Calculated properties

As2Se3 in C2/m, +2% uniaxial strain along [001], other dimensions held
functional: HSE06@PBE
computed E$_g$ (direct): 1.133 eV
measured: unstrained As2Se3 (phase not stated): smallest direct gap 2.2 eV (single crystal, optical absorption and photoconduction)

Bi$_2$MnSe$_4$ in C2/m, -0.5% (001) biaxial strain
functional: DFT (PBEsol)
a-axis lattice constant: 12.99 Å
lattice parameter b: 4.001 Å
c: 15.09 Å
volumetric mass density: 7.385 g cm⁻³
mean distance to the closest neighbouring atom: 2.683 Å
minimum first-shell distance around Mn: 2.540 Å
measured: Bi2MnSe4 (C2/m): a = 13.319, b = 4.07, c = 15.179 Å (powder, X-ray diffraction, on the paper's own axes)

Cu$_7$MgO$_8$ in Pm
functional: MACE-MPA-0 (machine-learned potential)
compression modulus: 117 GPa

PbSi$_6$C$_7$ in R3m, biaxially strained by -1.5% in the (0001) plane, cell otherwise fixed
functional: DFT (PBEsol)
mean distance to the closest neighbouring atom: 1.891 Å
minimum first-shell distance around Si: 1.825 Å
longest Si–neighbour distance in the first coordination sphere: 1.904 Å

SiC in P3m1, +2% uniaxial strain along [0001]
functional: DFT (PBEsol)
static relative permittivity: 10.6
measured: unstrained SiC (phase not stated): static permittivity 9.72 (300 K)

ZrGeSiO$_6$ in P2, P = 10 GPa
functional: DFT (PBE)
remark: doubtful
hole conductivity effective mass (directional harmonic mean): 2.946 m₀

3C-Ag
functional: DFT (PBEsol)
volume per atom: 16.6 Å3/atom
measured: volume 17.05 Å³/atom (293 K, diffraction)

Cr$_3$Mo in Cmmm, +3% [010] uniaxial strain
functional: SevenNet-l3i5 (machine-learned potential)
strain energy: 6.225 meV per atom
applied uniaxial stress (σ > 0 for tension): 5.362 GPa

Al4TeSeS2, two-dimensional structure
functional: DFT-LDA
remark: doubtful
VBM depth below vacuum: 5.46 eV

MoNb in Cmmm
functional: DFT (PBEsol)
volume per atom: 16.2 Å3/atom

Mo$_2$SeTe$_3$, 2D slab
functional: hybrid DFT (HSE06)
computed band-gap energy: 1.64 eV

LuAgV4O12 in P-1
functional: MACE-MPA-0 (machine-learned potential)
isotropic shear modulus μ (Hill approximation): 23.78 GPa
modulus of elasticity (Hill average): 64.59 GPa
Poisson's ratio (Hill): 0.358
aggregate compressional wave velocity V$_P$: 5.211 km/s
aggregate shear-wave velocity V$_S$: 2.450 km/s
Debye temperature (elastic): 327.2 K

InMn$_2$B$_2$ in Cmmm
functional: DFT-LDA
remark: doubtful: it includes the strain energy of another functional's geometry
heat of formation: -0.22 eV per atom

rutile TiO2 in P42/mnm, +1.5% biaxial strain in the (001) plane, other dimensions held
functional: B3LYP
computed band-gap energy: 3.63 eV
measured: unstrained TiO2 (rutile, P42/mnm): band gap 3.0 eV (direct)

CsCl-type RuZr, -1.2% (001) biaxial strain
functional: DFT (r2SCAN)
volume per atom: 17.0 Å3/atom
measured: unstrained RuZr (Pm-3m): volume 17.21 Å³/atom (diffraction)

GaInSb$_2$ in Cm, Cm-ordered, unlike-pair fraction 56%
functional: DFT-LDA
heat of formation: -0.09 eV per atom

β-BiI, +1.5% [100] uniaxial strain, lateral dimensions fixed
functional: r2SCAN+D3(BJ)
computed band-gap energy: 1.03 eV
measured: BiI (C2/m): band gap 0.14 eV (ARPES on cleaved)

As$_2$GaAlN$_4$ in P3m1
functional: DFT (r2SCAN)
computed E$_g$ (direct): 0.323 eV

TlSe-type InGaSe2 in I4/mcm, +0.75% biaxial strain in the (110) plane
functional: DFT (r2SCAN)
strain energy: 0.539 meV per atom
mean in-plane normal stress in the tension-positive convention: 0.489 GPa

HgZnMgTe$_3$ in Imm2
functional: AM05
volume per atom: 32.3 Å3/atom

HfO8SnZn4 in No. 10, in the unit cell of Cd4HfSnO8
functional: DFT (r2SCAN)
mean distance to the closest neighbouring atom: 2.025 Å
average distance from the Zn site to its 6 nearest neighbors: 2.445 Å

GaIn$_5$PAs$_5$ in P3m1, -1.5% (0001) biaxial strain
functional: PET-OMat-S+D3(BJ) (machine-learned potential)
volume per atom: 26.6 Å3/atom

AlGa$_3$N$_2$P$_2$ in P3m1
functional: DFT (PBEsol)
isotropic shear modulus μ (Hill approximation): 59.62 GPa
modulus of elasticity (Hill average): 152.5 GPa
elastic stiffness coefficient c$_{11}$: 192.2 GPa
elastic stiffness coefficient c$_{12}$: 79.73 GPa
elastic stiffness coefficient c$_{13}$: 60.52 GPa
elastic stiffness coefficient c$_{33}$: 252.4 GPa

AlIn$_5$As$_6$ in Cm, constrained to the In$_5$AlSb$_6$ lattice
functional: PBE0
computed E$_g$ (direct): 0.299 eV

Ag$_2$CeP$_2$ in P4/nmm
functional: DFT (PBEsol)
remark: doubtful
DOS near E$_F$ (about ±0.2 eV): 1.402 states/eV per atom
spin polarization P close to the Fermi level: 80.45 %

CdZnSe2 in P-4m2, +2% biaxial strain in the (001) plane
functional: AM05
effective mass of electrons: 0.07 m₀

HfSiTe, 2D slab, ε$_{biax}$ = +2% in plane
functional: DFT (r2SCAN)
remark: doubtful
DOS near E$_F$ (about ±0.2 eV): 0.268 states/eV per atom
strain energy: 11.07 meV per atom

Al$_2$GaPAs$_2$ in P3m1, P = 1 GPa
functional: DFT (r2SCAN)
volume per atom: 21.8 Å3/atom

VInPb$_2$O$_6$ in P4/mmm
functional: DFT (r2SCAN)
volume per atom: 13.1 Å3/atom

Mo$_2$ZrN$_3$ in Immm
functional: DFT (PBEsol)
computed band-gap energy: 0.00 eV

Ni$_3$Pd in P4/mmm, -3.6% [110] uniaxial strain
functional: DFT (r2SCAN)
magnetization M: 0.64 μB/atom
measured: unstrained Ni0.75Pd0.25 (alloy, Fm-3m): saturation moment per atom 0.59 μB

orthorhombic MgSiN2 in Pna21
functional: PET-OMat-S (machine-learned potential)
lowest ω$_{opt}$(Γ) (< 0 if imaginary): 212.9 cm⁻¹